{"compound": "SrMn2As2", "space_group": "P-3m1", "method": "PBE", "magnetic moment [μB per atom]": 0.0}
{"compound": "Ni4GeSi3", "space_group": "Pm", "method": "PET-OMat-S (machine-learned potential)", "bulk modulus [GPa]": 156}
{"compound": "EuOs12C6", "space_group": "R-3m", "method": "PBE+U", "magnetic moment [μB per atom]": 0.4}
{"compound": "Ba2Sb", "space_group": "I4/mmm", "system": "shear strain of +5.4% between the [110] and [001] directions", "method": "WC", "density of states within about 0.2 eV of the Fermi level [states/eV per atom]": 0.600}
{"compound": "MnFe2Co4Ni5", "space_group": "Pmmm", "method": "MEAM (force field)", "volume [Å³ per atom]": 11}
{"compound": "Cr3Ge", "space_group": "Pm-3n", "system": "-2% uniaxial strain along [110]", "method": "PET-OMAD-S (machine-learned potential)", "energy relative to the unstrained cell [meV/atom]": 4.925, "uniaxial stress, positive in tension [GPa]": -6.948}
{"compound": "21R-SiC", "space_group": "R3m", "method": "PBEsol", "lattice constant a [Å]": 3.081, "lattice constant c [Å]": 52.89, "density [g/cm³]": 3.216, "mean distance to the nearest neighbour [Å]": 1.886, "observed": "a = 3.08, c = 52.89 Å (21R); SiC (4H, P63mc): density = 3.21 g/cm³"}
{"compound": "α-MgCl2", "system": "biaxial ε∥ = +2.4%, (0001) plane", "method": "MACE-MPA-0+D3(BJ) (machine-learned potential)", "volume [Å³ per atom]": 23, "observed": "unstrained MgCl2 (R-3m): volume = 21.88 Å³/atom (diffraction)"}
{"compound": "tetragonal SrSnO3", "space_group": "I4/mcm", "system": "biaxial ε∥ = -3%, (100) plane", "method": "r²SCAN", "volume [Å³ per atom]": 13, "observed": "unstrained SrSnO3 (Pnma): volume = 13.07 Å³/atom (diffraction)"}
{"compound": "cubic Laves phase LaAl2", "space_group": "Fd-3m", "method": "SevenNet-0 (machine-learned potential)", "volume [Å³ per atom]": 23}
{"compound": "Mo2SSe3", "system": "two-dimensional crystal, biaxial strain ε∥ = -1.6%", "method": "PBEsol", "hole mass (harmonic mean over directions) [m_e]": 0.700, "energy relative to the unstrained cell [meV/atom]": 8.027, "mean in-plane stress, positive in tension [N/m]": -2.577}
{"compound": "Pt2Ni2GeSi3", "space_group": "Pm", "method": "MACE-MPA-0 (machine-learned potential)", "bulk modulus [GPa]": 157}
{"compound": "NiAs-type SnCu", "space_group": "P6_3/mmc", "system": "+0.75% uniaxial strain parallel to [0001]", "method": "PBE", "density of states within about 0.2 eV of the Fermi level [states/eV per atom]": 0.336, "mean Fermi velocity [10⁵ m/s]": 11.01, "uniaxial stress, positive in tension [GPa]": 0.947}
{"compound": "GeSiO4", "space_group": "P2_1", "system": "pressurized to 12 GPa", "method": "PBEsol", "longest distance from Si to its first shell of neighbours [Å]": 1.632, "change in volume [%]": -27.55}
{"compound": "Hf2ZrSe4Te2", "space_group": "C2/m", "system": "+3% biaxial strain in the (100) plane", "method": "PBE+D3(BJ)", "longest distance from Se to its first shell of neighbours [Å]": 2.712, "strain normal to the (100) plane [%]": -1.212}
{"compound": "CdZnAsI", "space_group": "R3m", "system": "biaxial ε∥ = -2%, (0001) plane", "method": "PBEsol", "remark": "without LO-TO splitting", "highest zone-center phonon [cm⁻¹]": 258}
{"compound": "RuCo2NiSi8", "space_group": "P2/m", "method": "LDA", "remark": "doubtful: it includes the strain energy of another functional's geometry", "formation energy [eV per atom]": -0.5}
{"compound": "Cr3Pt", "space_group": "P6_3/mmc", "method": "rVV10", "calculated band gap [eV]": 0.0}
{"compound": "MoSeTe", "system": "sheet, +2.4% biaxial strain in its plane", "method": "PBEsol", "remark": "without LO-TO splitting", "highest zone-center phonon [cm⁻¹]": 320}
{"compound": "Li2AgAl3O6", "space_group": "C2/m", "system": "biaxial ε∥ = -0.8%, (001) plane", "method": "PBE", "remark": "doubtful", "hole mass (harmonic mean over directions) [m_e]": 3.528}
{"compound": "MnCo3", "space_group": "P-6m2", "method": "WC", "remark": "doubtful: it includes the strain energy of another functional's geometry", "formation energy [eV per atom]": 0.1}
{"compound": "Nb3W3Al2", "space_group": "Pmm2", "method": "r²SCAN", "volume [Å³ per atom]": 16}
{"compound": "SbGaS2Te", "space_group": "Imm2", "method": "r²SCAN", "volume [Å³ per atom]": 31}
{"compound": "Pt2Hg3Sn", "space_group": "R3m", "method": "PET-MAD-S 1.6 (machine-learned potential)", "elastic constant C44 [GPa]": 11.08}